Calculated properties

[LDA] moissanite-6H (SiC), uniaxial strain ε = +3% along [0001]: computed VBM–CBM gap = 1.83 eV [measured: unstrained SiC (α (mainly 6H), P63mc): band gap = 2.86 eV (298 K)]
[PBEsol] rock-salt NaF in Fm-3m: computed VBM–CBM gap = 6.12 eV [measured: band gap = 12.0 eV (NaCl structure, approximate value)]
[PBEsol] hcp Al in P63/mmc: computed VBM–CBM gap = 0.00 eV [measured: Al (Fm-3m): band gap = 0 eV (a metal, no gap)]
[HSE06@PBE] AlSb: computed VBM–CBM gap = 1.75 eV [measured: band gap = 1.58 eV (zincblende, 300 K)]
[GW (G0W0@PBE)] zinc-blende BN, (001) biaxial strain, ε = +1.5%: computed VBM–CBM gap = 5.63 eV [measured: unstrained BN (cubic, F-43m): band gap = 6.1 eV (single crystal, indirect, absorption onset, reflectance and transmittance)]
[PBEsol] cubic MgSc in Pm-3m, cubic, cell parameters taken from MgAg: computed VBM–CBM gap = 0.00 eV
[HSE06@PBE] hexagonal La2O2S: computed VBM–CBM gap = 4.28 eV
[r²SCAN] orthorhombic Al2GaN3 in Immm, orthorhombic: computed VBM–CBM gap = 3.40 eV [measured: Al2GaN3 (alloy, P63mc): band gap = 4.87 eV (film, optical transmittance and reflectance)]
[GW (G0W0@PBE)] zinc-blende BP in F-43m, cubic, uniaxial strain ε = -0.5% along [110]: computed VBM–CBM gap = 1.86 eV [measured: unstrained BP (adamantine, F-43m): band gap = 2.0 eV (300 K)]
[HSE06@PBE] trigonal SrMg2Sb2 in P-3m1, trigonal, cell parameters taken from CaMg2Sb2: computed VBM–CBM gap = 1.23 eV
[PBE0] hexagonal CdS in P6_3/mmc, hexagonal: computed VBM–CBM gap = 2.46 eV [measured: CdS (P63mc): band gap = 2.4 eV (295 K)]
[GW (G0W0@PBE)] zinc-blende GaN in F-43m: computed VBM–CBM gap = 2.88 eV [measured: band gap = 3.3 eV (zincblende, 0 K, direct)]